Calculated properties

compound	space group	system	functional	remark	result	measured
Ga$_{3}$AsSb$_{2}$	P3m1	-	PET-MAD-S 1.6 (machine-learned potential)	-	volume per atom 27 Å3/atom	-
PdNiGe	P3m1	biaxially strained by +0.8% in the (0001) plane	DFT-PBE	-	density of electronic states g(E) within roughly 0.2 eV on either side of the Fermi level 0.532 states/eV per atom; strain energy 0.720 meV per atom; direction-averaged in-plane stress σ$_{ip}$ (positive for tension) 1.015 GPa	-
ordered In$_{0.5}$Ga$_{0.5}$As	P3m1	-	DFT-PBE	-	a-axis lattice constant 4.211 Å; cell parameter along the c axis 6.951 Å; density ρ 5.203 g/cm³; mean nearest-neighbor separation 2.546 Å; shortest Ga nearest-neighbor distance 2.503 Å	-
Ti$_{3}$GeO$_{8}$	Pm	-	PET-OMAD-S (machine-learned potential)	-	volume per atom 16 Å3/atom	-
Ca4EuNi5	P21/m	-	PBE+U	-	maximum atom-resolved spin moment 6.740 μ_B	-
GaAlNP	P3m1	under 1.5 GPa	DFT-PBEsol	-	a-axis lattice constant 3.495 Å; cell parameter along the c axis 11.58 Å; density ρ 3.843 g/cm³; mean nearest-neighbor separation 2.061 Å; d$_{min}$(Al–first shell) 1.888 Å; longest Al bond length in the first coordination shell 2.329 Å	-
zinc silicon nitride (ZnSiN$_{2}$)	R3m	-	PET-OMat-S+D3(BJ) (machine-learned potential)	-	shear modulus (VRH average) 92.74 GPa; Young's modulus (Voigt–Reuss–Hill average) 236.4 GPa; elastic tensor component C$_{11}$ 319.9 GPa; elastic tensor component C$_{12}$ 108.2 GPa; elastic tensor component C$_{13}$ 87.85 GPa; elastic tensor component C$_{33}$ 365.9 GPa	-
rutile (titania)	-	-	PET-OMat-S (machine-learned potential)	without LO-TO splitting	highest optical phonon frequency at Γ 769 cm⁻¹	highest zone-centre phonon = 826 cm⁻¹ (rutile, Raman)
AgCuAl$_{3}$	R3m	-	DFT-PBE	doubtful	cell parameter along the c axis 33.15 Å	-
niobium metal (Nb)	-	biaxially strained by +2% in the (001) plane	WC	-	density of electronic states g(E) within roughly 0.2 eV on either side of the Fermi level 1.504 states/eV per atom; mean carrier speed at the Fermi energy 5.497 10⁵ m/s	-
KBiTe$_{2}$	R-3m	biaxially strained by +0.8% in the (0001) plane	DFT (r2SCAN)	-	strain energy 0.786 meV per atom; direction-averaged in-plane stress σ$_{ip}$ (positive for tension) 0.417 GPa	-
WNi2Al	Fm-3m	at 16 GPa	EAM (force field)	without LO-TO splitting	highest optical phonon frequency at Γ 329 cm⁻¹	-
InScSi$_{2}$O$_{7}$	C2	-	DFT-PBEsol	-	density ρ 4.219 g/cm³; mean nearest-neighbor separation 1.716 Å; a-axis lattice constant 6.564 Å; cell parameter along the b axis 8.566 Å; cell parameter along the c axis 4.706 Å; β (conventional cell) 102.7 degrees	-
Cu3Au-type TiPt$_{3}$	-	biaxially strained by +0.5% in the (110) plane	DFT-PBE	doubtful: the k-mesh, or the interpolation on it, may be too coarse	density of electronic states g(E) within roughly 0.2 eV on either side of the Fermi level 0.332 states/eV per atom	-
Ti$_{3}$Ni$_{2}$Ga$_{6}$	Pmmn	-	DFT-PBE	-	net magnetization 0.0 μB per atom	-
Sc2InAlN4	C2/m	+0.8% uniaxial strain along [100]	DFT-PBEsol	without LO-TO splitting	highest optical phonon frequency at Γ 646 cm⁻¹	-